Calculated properties

Q: What does HSE06 give for the (010) surface of orthorhombic Pb3TeO4I2 [Amm2] (8.6 Å film)?
A: The average nearest-neighbor distance is 2.334 angstrom, the slab thickness between the outermost nuclei is 8.846 angstrom and the shortest interatomic distance is 1.879 angstrom.

Q: What does PBEsol give for the (11-20) surface of LaSeF [P63/mmc] (6.3 Å film)?
A: The ionization potential is 4.6 eV.

Task: estimate the PBEsol result for alpha-PbO2-type SnO2.
Answer: calculated band-gap energy 1.2 eV
As measured, SnO2 (Pbcn) has a band gap of 3.74 eV (film, optical transmission).

Q: What does HISS give for the (101) surface of tetragonal Y3CuZn2 [P4/mmm] (13.2 Å film)?
A: The electron work function is 3.6 eV.

Q: What does r2SCAN+SOC give for the Pb_In defect in cubic CaLaZnIn [F-43m] (1 in 8)?
A: The electronic DOS in a window of about ±0.4 eV centered on the Fermi energy is 0.547 states/eV per atom.

Task: estimate the HSE06 result for W2MoSi5C8 [R3m].
Answer: electronic DOS in a window of about ±0.4 eV centered on the Fermi energy 0.230 states/eV per atom

Task: estimate the r²SCAN result for the (110) surface of tetragonal Y5Pd4In [P4/mmm] (4.9 Å film) (remark: doubtful).
Answer: electronic DOS in a window of about ±0.2 eV centered on the Fermi energy 0.622 states/eV per atom

Q: What does PET-OMat-S (machine-learned potential) give for orthorhombic Nb4AgAu3In4 [Imm2]?
A: The bulk modulus B is 111 GPa.